| Crystal | Space group | Case | Functional | Remark | net magnetic moment μ [μB/atom] | lab value |
|---|---|---|---|---|---|---|
| Mn₂HfWO₈ (0 1 0) surface | Cmmm | 10.5 Å thick film | HSEsol | not the ground state | 0.67 | - |
| Fe₂Co₂Ni | I4mm | - | BEEF-vdW | - | 1.82 | - |
| VAlO₃ (1 0 0) surface | P2₁/m | 19.6 Å thick film | vdW-DF2 | not the ground state | 0.40 | - |
| VAl₅ (101̄0) surface | P6₃22 | 4.2 Å thick film | PBEsol | - | 0.35 | - |
| VRuIrGa (1 1 0) surface | F4̄3m | 8.5 Å thick film | vdW-DF-cx | - | 0.00 | - |
| CoPtNi2Al4 | P4mm | - | r2SCAN | - | 0.07 | - |
| Cd4La3GdPd8 | R-3m | - | PBEsol | - | 0.45 | - |
| Cs₄IrO₄ | C2/m | - | r2SCAN | - | 0.33 | - |
| RuAgCu2 | P3m1 | (11-20) surface, 8.0 Å film | PBEsol | - | 0.05 | - |
| NdRhSi3 | I4mm | - | LDA (VWN) | - | 0.66 | - |
| CeCuOTe | P4/nmm | - | optPBE-vdW | - | 0.25 | - |
| LaCrSe₃ (0 1 0) surface | Pnma | 3.9 Å thick film | r2SCAN | - | 0.60 | - |
| Hf5Co4Pd | P4/mmm | - | r2SCAN | - | 0.39 | - |
| PuGa₂ | Fd3̄m | - | HSE06 | - | 1.94 | - |
| Cs₂CuMnI₂Cl₄ | Fmmm | - | r²SCAN+rVV10 | - | 0.40 | - |
| FeCo4Ni2 | R3m | - | PBEsol | - | 1.44 | - |
| FeNiTe | P3̄m1 | - | HSE06+D3(BJ) | - | 1.26 | - |
| UPt₂Sn (112̄0) surface | P6₃/mmc | 6.2 Å thick film | PBEsol | - | 0.43 | - |
| Ni₃Fe (112̄0) surface | R3̄m | 6.2 Å thick film | HSE06 | doubtful: the run may have ended in a false, metastable or unconverged electronic or spin state | 1.42 | - |
| Co₂Pd₃ (101̄1) surface | R3̄m | 9.2 Å thick film | N12 | - | 0.87 | - |
| VPd₆Au₂ | C2/m | - | PBEsol | - | 0.09 | - |
| Hf4Ir4Co2Ni2Al3Ga | Fmm2 | - | r2SCAN | - | 0.18 | - |
| EuC₂ | I4/mmm | - | r²SCAN+SOC | - | 2.24 | EuC2 (C2/c): saturation moment per atom = 2.233 μB (ceramic, 2.5 K, vibrating sample magnetometry up to 14 T) |
| Li₃UO₄ (1 0 0) surface | I4/mmm | 6.7 Å thick film | PBEsol+U+SOC | doubtful | 0.02 | - |
| Pt7Ni2 | P-31m | - | r2SCAN | - | 0.48 | - |
| LaFe₂Si | - | film, in (112̄0) orientation,, around 8 Å in thickness, indices relative to the ordered structure's axes, outermost Fe exchanged for Os | PBEsol | - | 0.44 | - |
| NaSmTe₂ (112̄0) surface | R3̄m | 4.5 Å thick film | HSE06 | - | 1.25 | - |
| Fe₃Al | - | film, in (101̄0) orientation,, ~9 Å thick ({10-10} of the parent hexagonal lattice), outermost Fe replaced by Mn | HSE06 | - | 2.07 | - |
| MgRuO4 | I41/a | - | r2SCAN | - | 0.32 | - |
| CrTeSe₄ | P2/m | - | mTASK | - | 0.36 | - |
| SrI2-type EuI₂ | - | - | HSEsol | - | 2.33 | - |
| NiPt | I4₁/amd | - | HSE06 | - | 0.66 | Ni0.5Pt0.5 (alloy, Fm-3m): saturation moment per atom = 0.22 μB (average moment per atom) |